Within RPBE, CrCoB2 in Pmn21 is found to have a calculated band gap of 0.00 eV.
vacancy-ordered double perovskite Cs2TeCl6 (under uniaxial strain of -1% in the [110] direction) was studied in HSE06@PBE, where its calculated band gap equals 3.40 eV. In experiments on unstrained Cs2TeCl6 (Fm-3m), the optical gap is 3.15 eV (powder, 300 K, UV-vis absorption).
α-CaH2 was studied in DFT-LDA, where its calculated band gap equals 2.71 eV.
Fe2NiPtB4 in No. 6 (-3% (001) biaxial strain) was studied in r2SCAN meta-GGA, where its calculated band gap equals 0.00 eV.
TlNaCl2 in No. 123 was studied in HSE06@PBE, where its calculated band gap equals 3.64 eV.
Within PBE+D3(BJ), ordered W0.5Mo0.5S1.5Se0.5 in No. 156 is found to have a calculated band gap of 0.71 eV.
Within AM05, HfHgGa in No. 187 (at the lattice parameters of HfAuGa) is found to have a calculated band gap of 0.00 eV.
Cu in Fm-3m (-1% biaxial strain in the (001) plane) was studied in DFT (PBE), where its calculated band gap equals 0.00 eV. Experiment gives unstrained Cu (Fm-3m) a band gap of 0 eV (a metal, no gap).
Within DFT (PBEsol), Sn2ZrPbO6 in No. 123 is found to have a calculated band gap of 1.33 eV.
Within HSE06 hybrid DFT, a 2D sheet of HfSnSe4 (remark: doubtful: the gap is so narrow that the bands may be crossed or inverted) is found to have a calculated band gap of 0.11 eV.
ordered Ga0.2Al0.8P in No. 44 (under uniaxial strain of -1% in the [010] direction) was studied in PBE0@PBE, where its calculated band gap equals 2.81 eV.
Within DFT (PBEsol), Ag2S in No. 63 (-1.5% (001) biaxial strain) is found to have a calculated band gap of 1.02 eV. When unstrained Ag2S (P21/c) is measured, the band gap is 1.1 eV.
rutile MoO2 in No. 136 (under uniaxial strain of -2% in the [110] direction) was studied in DFT (PBE), where its calculated band gap equals 0.00 eV.
η2-AlCu (+2.4% (100) biaxial strain, out-of-plane dimension fixed) was studied in AM05, where its calculated band gap equals 0.00 eV. Measurements on unstrained AlCu (C2/m) find a band gap of 0 eV (metallic, no gap).
Within GW (G₀W₀@PBE), HfSnO4 in No. 115 (at the lattice parameters of HfTiO4) is found to have a calculated band gap of 3.42 eV.
Hf2N2O in No. 36 was studied in HSE06 hybrid DFT, where its calculated band gap equals 4.52 eV.